formula, symmetry, case, method, remark, result, experiment
MgLa2Co2, Cmmm, no spin, SCAN+rVV10, -, density of states within about 0.4 eV of the Fermi level 1.110 states/eV per atom, -
SbSe4Te, C2/c, -, MS-PBEl, -, density of states within about 0.4 eV of the Fermi level 0.358 states/eV per atom, -
CoAlSn, Pnma, -, PBEsol, -, density of states within about 0.4 eV of the Fermi level 0.570 states/eV per atom, -
Ni7Zn3, C2/m, without spin polarization, r²SCAN, -, density of states within about 0.4 eV of the Fermi level 1.070 states/eV per atom; energy relative to the ferromagnetic start 25.38 meV per Ni atom, -
Co2Ru4Ni6Cu3, C2/m, -0.75% uniaxial strain along [010], HSE12, -, density of states within about 0.4 eV of the Fermi level 0.351 states/eV per atom; spin polarisation near the Fermi level 3.45 %; largest spin moment on one atom 2.421 μB, -
Zr6GeSb2, P-62m, P-62m order with 42% unlike pairs, AM05, -, density of states within about 0.4 eV of the Fermi level 0.630 states/eV per atom, -
FeCu2Al4, R-3m, R-3m order with 100% unlike pairs, vdW-DF-cx, "doubtful: the average over energy may be far from the value at the Fermi level itself, and can even change the other way", density of states within about 0.4 eV of the Fermi level 0.385 states/eV per atom, -
Al4Co5NiTi2, I4/mmm, "uniaxial strain ∥ [001]: +1.5%, transverse dimensions constant", HSE06, -, "density of states within about 0.4 eV of the Fermi level 0.458 states/eV per atom; energy relative to the unstrained cell 2.844 meV/atom; uniaxial stress, positive in tension 3.579 GPa", -
As3B7Bi4, R3m, -, r²SCAN, -, density of states within about 0.4 eV of the Fermi level 0.032 states/eV per atom, -
C3MoSiTi, P3m1, -, PBEsol+SOC, -, density of states within about 0.4 eV of the Fermi level 0.233 states/eV per atom, -
Sb2U, P4/nmm, "uniaxial strain ∥ [110]: +1.5%, transverse dimensions constant", r²SCAN, -, density of states within about 0.4 eV of the Fermi level 0.822 states/eV per atom; largest spin moment on one atom 2.110 μB, "unstrained Sb2U (P4/nmm): ordered moment = 1.9 μB (single crystal, for U, elastic neutron scattering)"
La2Pd, Pnma, -, BLYP, -, density of states within about 0.4 eV of the Fermi level 1.117 states/eV per atom, -
ZrW2, P63/mmc, on the lattice of TiW2, r2SCAN+SOC, -, density of states within about 0.4 eV of the Fermi level 0.539 states/eV per atom, -
In6N3PAs2, P3m1, -, SG4, -, density of states within about 0.4 eV of the Fermi level 0.123 states/eV per atom, -
S2Ti, Pa-3, -, LDA, -, density of states within about 0.4 eV of the Fermi level 0.648 states/eV per atom; energy relative to the octahedral (1T) structure 294.2 meV/atom; shear modulus (Hill average) 35.34 GPa; Young's modulus (Hill average) 96.58 GPa; Poisson's ratio (Hill average) 0.366; longitudinal speed of sound in a polycrystal 6.791 km/s, -
AgAl6NiRh4, C2/m, -, SOGGA11, -, density of states within about 0.4 eV of the Fermi level 0.418 states/eV per atom, -